AgSO4 (silver(II) sulfate) in P-1, no. 2
functional: r²SCAN
volume: 13.7 Å³/atom

Ru2Ga3 in I4/mmm
functional: rev-vdW-DF2
volume: 14.0 Å³/atom

C2F6O3 in P-1, no. 2
functional: PET-OMat-S+D3(BJ) (machine-learned potential)
volume: 13.1 Å³/atom
measured: volume 12.73 Å³/atom (diffraction)

TlInTi2O7 in C2, no. 5
functional: SevenNet-0 (machine-learned potential)
bulk modulus: 108 GPa

GaAl2N3 in P63mc, +1% biaxial strain in the (0001) plane
functional: PBEsol+D3
theoretical band gap: 3.21 eV
measured: GaAl2N3 (alloy, P63mc): band gap 4.87 eV (film, optical transmittance and reflectance)

K2GeAs2 in Ibam, no. 72
functional: HSE06
volume: 31.2 Å³/atom
measured: volume 30.58 Å³/atom (diffraction)

NiAuCu2Sn8 in I4/mmm, no. 139
functional: r²SCAN+rVV10
formation energy: -0.01 eV/atom

Cu2NiPt in P4/mmm, no. 123, using the Cu2NiCo cell parameters
functional: GGA-PBEsol
lowest optical phonon at the zone centre (negative if imaginary): 173.5 cm⁻¹

KPtO6I in P312, no. 149
functional: r²SCAN+D3(BJ)-ATM
remark: without LO-TO splitting
highest zone-center phonon frequency: 673 cm-1

SiSO in I212121
functional: r²SCAN
mean electronic relative permittivity: 3.382
long-wavelength refractive index (mean over directions): 1.839

ScGa2AlN4 in Cmmm, +2% biaxial strain in the (010) plane
functional: GGA-PBEsol
volume: 9.8 Å³/atom

NaInH4 in Cmcm, no. 63
functional: HSE06+BSE
binding energy of the lowest direct exciton: 0.803 eV
energy of the lowest bright exciton: 4.825 eV
refractive index at 589 nm with excitons: 2.014

RbCdBiI6 in P312, no. 149
functional: GGA-PBEsol
theoretical smallest direct gap: 2.778 eV

Cd6Te5Se in Cm, no. 8
functional: r²SCAN
volume: 34.1 Å³/atom

AuCu3Hg4 in P4/mmm
functional: r²SCAN+SOC
formation energy: 0.13 eV/atom

La2Ge2S3OCl2 in Pm, no. 6
functional: GGA-PBEsol
hole mass (harmonic mean over directions): 1.675 m_e

AgBiO2 in C2/m, no. 12
functional: GGA-PBEsol
highest zone-centre vibration of the computed cell: 578.6 cm⁻¹

Ta3Ir6Cu2Au in Immm, no. 71
functional: GGA-PBEsol
longitudinal speed of sound in a polycrystal: 4.914 km/s
transverse speed of sound in a polycrystal: 2.566 km/s
elastic Debye temperature: 349.3 K

Cu2GeSSe2 in Cmc21, no. 36, biaxially strained by +2.4% in the (010) plane
functional: MACE-MPA-0 (machine-learned potential)
lowest optical phonon at the zone centre (negative if imaginary): 48.33 cm⁻¹

CsLiMgS2 in C2/m, no. 12
functional: HSE06
mean distance from the S site to its first shell of neighbours: 2.466 Å

NiPtCu8 in P4/m, no. 83
functional: GGA-PBEsol
formation energy: -0.03 eV/atom

Zn4Mg2Se4TeS in Cm, no. 8
functional: LDA
remark: doubtful
hole mass (harmonic mean over directions): 0.417 m_e

HfTiN2S in I4mm, no. 107, +1% biaxial (001) strain at constant perpendicular cell length
functional: HSE06
theoretical smallest direct gap: 1.705 eV

Bi4Se3STe2 in Pm
functional: rVV10
hole mass (harmonic mean over directions): 0.238 m_e
highest zone-centre vibration of the computed cell: 199.6 cm⁻¹
energy of mixing from Bi2Se2Te and Bi2S2Te in the R-3m structure: 0.662 meV/atom

Na2InAsI6 in R3, no. 146
functional: r²SCAN+D3(BJ)
volume: 37.8 Å³/atom

Ga3N2As in P3m1, no. 156, biaxially strained by +1% in the (10-10) plane
functional: GGA-PBEsol
density of states within about 0.4 eV of the Fermi level: 0.162 states/eV per atom
energy relative to the unstrained cell: 1.579 meV/atom
mean in-plane stress, positive in tension: 1.945 GPa

Be3ZnCd2S4Se2 in P1, no. 1
functional: r²SCAN
hole mass (harmonic mean over directions): 0.448 m_e
highest zone-centre vibration of the computed cell: 555.5 cm⁻¹
energy of mixing from Be2CdS2Se and Zn2CdS2Se in the Cmc21 structure: 6.230 meV/atom

NaMg2AlTe4 in I-42m
functional: GGA-PBEsol
hole mass (harmonic mean over directions): 0.433 m_e
shear modulus (Hill average): 8.82 GPa
Young's modulus (Hill average): 24.17 GPa
elastic constant C11: 46.95 GPa
elastic constant C12: 27.53 GPa

BaSr2Zn in I4/mmm, no. 139
functional: r²SCAN+SOC
volume: 44.2 Å³/atom

IrPtNiAl3 in P4mm
functional: rSCAN
theoretical band gap: 0.00 eV

MgZrFe4 in F-43m, no. 216
functional: GGA-PBEsol
bulk modulus: 161 GPa

Hf2PdAg3 in P4mm
functional: r²SCAN+D3(BJ)+SOC
density of states within about 0.2 eV of the Fermi level: 0.440 states/eV per atom